Measurements on Na2Ta4O11 (R-3c) find a band gap of 4.1 eV (powder, UV-vis diffuse reflectance). With HSE06, we obtain for Na2Ta4O11 (R-3c) a calculated bandgap of 5.04 eV.
With SCAN, we obtain for Ba$_2$V$_2$Te$_2$O$_{11}$ (P2$_1$/m, No. 11) a calculated bandgap of 3.53 eV.
Calculations on Ag4V2O7 (Pbca) (on the r2SCAN structure) with r2SCANh yield a calculated bandgap of 2.48 eV.
Calculations on tungsten(VI) chloride (WCl$_6$) (R$\bar{3}$, No. 148) with HSEsol yield a calculated bandgap of 2.74 eV.
In experiments on LiMgVO4 (Cmcm), the band gap is 3.43 eV (powder, UV-Vis diffuse reflectance). With r2SCANh, we obtain for LiMgVO$_4$ (Cmcm, No. 63) a calculated bandgap of 4.79 eV.
In the lab, Ag2In2GeSe6 (Cc) shows a band gap of 1.62 eV (100 K, optical absorption edge). With an optimally tuned hybrid with spin-orbit coupling, we obtain for Ag$_2$In$_2$GeSe$_6$ (Cc, No. 9) (at the r2SCAN+rVV10 geometry) a calculated bandgap of 1.68 eV.
As measured, Sm4GaSbS9 (Aea2) has a band gap of 2.23 eV (orthorhombic). With PBEsol-1/2, we obtain for Sm4GaSbS9 (Aea2) (on the r2SCAN structure) (remark: 4f levels left out) a calculated bandgap of 3.23 eV.
Experimentally, HgIn2Te4 (I-4) has a band gap of 0.86 eV. Calculations on defect chalcopyrite HgIn2Te4 (I-4) with MS2 yield a calculated bandgap of 0.74 eV.
Measurements on Ag2CrO4 (Pnma) find an optical gap of 1.8 eV (at room temperature, by optical absorption, on a single crystal). Calculations on orthorhombic silver(I) chromate (r²SCAN-relaxed geometry) with HSE06 with spin-orbit coupling yield a calculated bandgap of 2.45 eV.
In the lab, CuGaSe2 (I-42d) shows a band gap of 1.68 eV (chalcopyrite). Calculations on chalcopyrite CuGaSe2 (I-42d) with PBE0 yield a calculated bandgap of 1.98 eV.
When Li2In2SiSe6 (Cc) is measured, the optical gap is 2.54 eV (at an unstated temperature). Calculations on Li$_2$In$_2$SiSe$_6$ (Cc, No. 9) (at the r2SCAN+rVV10 geometry) with G0W0@HSE06 yield a calculated bandgap of 3.19 eV.
In experiments on Tl2Hg3S4 (C2/c), the optical gap is 2.05 eV (at an unstated temperature). With HSE06, we obtain for Tl2Hg3S4 (C2/c) a calculated bandgap of 2.50 eV.
When Na2ZnSn2S6 (Fdd2) is measured, the band gap is 2.71 eV (orthorhombic). Calculations on Na$_2$ZnSn$_2$S$_6$ (Fdd2, No. 43) with HSEsol yield a calculated bandgap of 2.84 eV.
Experiment gives Tl2SnS3 (C2/m) a band gap of 1.44 eV (indirect). With DD-r2SCANH with spin-orbit coupling, we obtain for Tl2SnS3 (C2/m) (on the r2SCAN+rVV10 structure) a calculated bandgap of 1.45 eV.
In the lab, In6S7 (P21/m) shows a band gap of 0.64 eV (single crystal, electrical conductivity and Hall coefficient against temperature). With PBE0, we obtain for In6S7 (P21/m) (on the r2SCAN structure) a calculated bandgap of 1.43 eV.
Calculations on copper(II) aluminate spinel with r2SCAN0 yield a calculated bandgap of 4.43 eV.
Experiment gives Mg3Al2Si3O12 (Ia-3d) a band gap of 8.7 eV (pyrope, 300 K, normal-incidence specular reflectance). Calculations on Mg$_3$Al$_2$Si$_3$O$_{12}$ (Ia$\bar{3}$d, No. 230) with vdW-DF3-opt2 yield a calculated bandgap of 5.11 eV.
As measured, SnGeS3 (P21/c) has a band gap of 2.23 eV. With vdW-DF-cx, we obtain for SnGeS3 (P21/c) a calculated bandgap of 1.27 eV.
Experiment gives CsPb2Br5 (I4/mcm) an optical gap of 3.4 eV (tetragonal layered, single crystal, UV-vis absorption). With optB88-vdW, we obtain for tetragonal CsPb$_2$Br$_5$ (I4/mcm, No. 140) a calculated bandgap of 2.98 eV.
Calculations on orthorhombic dicalcium germanide with HSE06 yield a calculated bandgap of 0.77 eV.
Calculations on RbTbSe$_2$ (R$\bar{3}$m, No. 166) with MS2 (remark: 4f levels left out) yield a calculated bandgap of 2.14 eV.
When ZnSiAs2 (I-42d) is measured, the band gap is 1.7 eV (chalcopyrite, 300 K, direct). With r2SCAN+D3, we obtain for chalcopyrite zinc silicon diarsenide a calculated bandgap of 1.40 eV.
When RbI (Fm-3m) is measured, the band gap is 6.1 eV (rocksalt). With HSE06, we obtain for rock-salt rubidium iodide (Fm$\bar{3}$m, No. 225) a calculated bandgap of 4.79 eV.
Calculations on double perovskite lanthanum magnesium titanate with B3LYP yield a calculated bandgap of 5.18 eV.